Computed values

Calculations on SnHg₂Zn₃Se₆ (C2) with HSE06 yield a N(E) within ~0.4 eV of E_F of 0.119 states/eV per atom.
Calculations on Pb₂SiO₄ (Pnma) with LDA yield a calculated VBM–CBM gap of 3.1 eV.
With HISS, we obtain for Hf3ZrRu4 (Pmmm) a N(E) within ~0.4 eV of E_F of 0.128 states/eV per atom.
With PBEsol, we obtain for Ni₅Ge (C2/m) ((100)-plane biaxial strain: -1%) a net magnetization of 0.1 μB/atom.
With PBEsol, we obtain for RuCo₇ (Pmmm) a cell volume per atom of 11 Å³/atom.
Calculations on C₆H₁₄AgN₄O₁₂ (P1̄) (under biaxial strain of +2% in the (001) plane, other dimensions fixed) with r2SCAN (remark: doubtful: the average over energy may be far from the value at the Fermi level itself, and can even change the other way) yield a N(E) within ~0.4 eV of E_F of 0.086 states/eV per atom.
With EAM (force field), we obtain for W₃Mo₂ (Fmmm) (+1.5% uniaxial strain parallel to [001]) an E_strained − E_unstrained of 4.113 meV per atom and an applied uniaxial stress (σ > 0 for tension) of 5.557 GPa.
Calculations on MgCdZnSe₂S (P1) with r2SCAN yield a cell volume per atom of 25 Å³/atom.
With PBEsol, we obtain for Ba₂FeCu₃Ga₁₀ (Cm) a cell volume per atom of 18 Å³/atom.
Calculations on BaLaRu₂O₆ (P4/mmm) (in the unit cell of BaLaFe₂O₆) with r2SCAN yield a mean nearest-neighbour distance of 2.109 Å and an avg. NN distance at the Ru site (6 neighbors) of 1.965 Å.
With TPSS, we obtain for Mg₂VO₃ (Immm) (+2% uniaxial strain parallel to [010]) a largest on-site spin moment of 2.384 Bohr magnetons.
With HSE12s, we obtain for wurtz-stannite AgCd₂GaS₄ a calculated VBM–CBM gap of 2.4 eV. In experiments on it, the band gap is 2.28 eV (single crystal, 297 K, optical absorption edge).
With rVV10, we obtain for PtSeTe (C2/m) a cell volume per atom of 25 Å³/atom.
Calculations on Cs₂PdSe₂ (Immm) with LAK yield an electron band mass of 1.07 m0.
Calculations on LaCu₂Ga₂ (P4/nmm) with r2SCAN yield a calculated density of 7.353 g/cc, a mean nearest-neighbour distance of 2.633 Å, a lattice parameter along the a axis of 4.279 Å, a lattice parameter c of 10.00 Å and a Cu-site bond distance averaged over the first neighbor shell of 2.485 Å.
With HSE06, we obtain for gamma-MoC (-1% uniaxial strain parallel to [11̄00]) a calculated VBM–CBM gap of 0.0 eV. Experimentally, unstrained MoC (NaCl type, Fm-3m) has a band gap of 0 eV (a metal, no gap).